Calculated properties

- BaSe$_2$Te in P4mm, -1% equibiaxial strain in (001): WC (remark: doubtful: the k-points may have missed a band edge, or a crossing of bands) density of states within about 0.2 eV of the Fermi level 0.019 states/eV per atom
- AuCo$_7$ in Fm$\bar{3}$m: EAM (force field) longitudinal speed of sound in a polycrystal 4.801 km/s, transverse speed of sound in a polycrystal 2.255 km/s, elastic Debye temperature 330.7 K
- ordered Hg$_{0.8}$Zn$_{0.2}$Se$_{0.4}$Te$_{0.6}$ in R3m: r2SCAN volume 31.7 Å³/atom
- AlCaRhZr in F$\bar{4}$3m: r2SCAN density 5.909 g/cm³, mean distance to the nearest neighbour 2.878 Å, lattice constant a 6.646 Å, mean distance from the Ca site to its 8 nearest neighbours 2.878 Å
- BaLaZnNbO6 in P1: HSE06 (remark: doubtful) mean electron effective mass 1.66 m_e
- dolomite-type C$_2$MgO$_6$Sr, -2% equibiaxial strain in (0001): r2SCAN+D3(BJ) energy relative to the unstrained cell 5.700 meV/atom, mean in-plane stress, positive in tension -4.021 GPa
- MgZn4Se5 in I-4m2, -4.5% biaxial strain in the (001) plane: PBEsol energy relative to the unstrained cell 23.10 meV/atom, mean in-plane stress, positive in tension -3.734 GPa
- Cu$_2$GeSe$_3$ in Cc: LDA formation energy -0.23 eV/atom; vs experimental value: formation enthalpy -0.3004 eV/atom (powder, 298 K, EMF with a solid Cu+ electrolyte)
- Al$_2$HfO$_5$ in Cmcm: r2SCAN formation energy -3.40 eV/atom
- Al$_2$BaSe$_4$ in I4/m: PBEsol lowest optical phonon at the zone centre (negative if imaginary) -53.76 cm⁻¹
- Ba$_3$CuN$_2$O in P4/mmm: LDA lowest optical phonon at the zone centre (negative if imaginary) 62.60 cm⁻¹
- Al$_3$InN$_3$P in P3m1: HSE06 lowest optical phonon at the zone centre (negative if imaginary) 91.53 cm⁻¹
- KLuO$_2$ in P6$_3$/mmc: r2SCAN+D3(BJ)-ATM volume 15.1 Å³/atom
- ordered Zr$_2$Si$_{0.75}$Ge$_{0.25}$ in P422: PBEsol density of states within about 0.4 eV of the Fermi level 0.581 states/eV per atom, shear modulus (Hill average) 91.08 GPa, Young's modulus (Hill average) 222.4 GPa, highest zone-centre vibration of the computed cell 335.0 cm⁻¹, energy of mixing from Zr2Si and Zr2Ge in the I4/mcm structure 1.051 meV/atom, Poisson's ratio (Hill average) 0.221
- ordered K$_{0.5}$Rb$_{0.5}$IBr$_{0.5}$Cl$_{0.5}$ in P1: MGGAC (remark: doubtful) mean electron effective mass 1.09 m_e
- AgAsLu$_2$Se$_2$ in I$\bar{4}$m2: r2SCAN formation energy -1.19 eV/atom
- BaLa$_2$O$_6$Sn in R3: r2SCAN density 6.188 g/cm³, mean distance to the nearest neighbour 2.205 Å, lattice constant a 6.102 Å, lattice constant c 15.73 Å, mean distance from the Ba site to its 6 nearest neighbours 2.708 Å
- RbLiGeF6 in P312: PBEsol bulk modulus 28 GPa
- Br$_2$ClSc in P1: r2SCAN hole mass (harmonic mean over directions) 1.312 m_e
- MgAu5As in P4/mmm, on the lattice of MgPt5As: HSE06 theoretical band gap 0.00 eV
- In2GaAl2As5 in I-4m2: SevenNet-l3i5 (machine-learned potential) (remark: without LO-TO splitting) highest zone-center phonon frequency 345 cm-1
- Au$_3$Hg$_2$In$_3$Te$_8$ in P$\bar{4}$: HSE06 theoretical band gap 0.00 eV
- 2H-S$_2$V in P6$_3$/mmc: LDA net magnetic moment 0.00 μB/atom
- Hf$_2$Pb$_3$Zr in Cmmm: PBEsol theoretical band gap 0.00 eV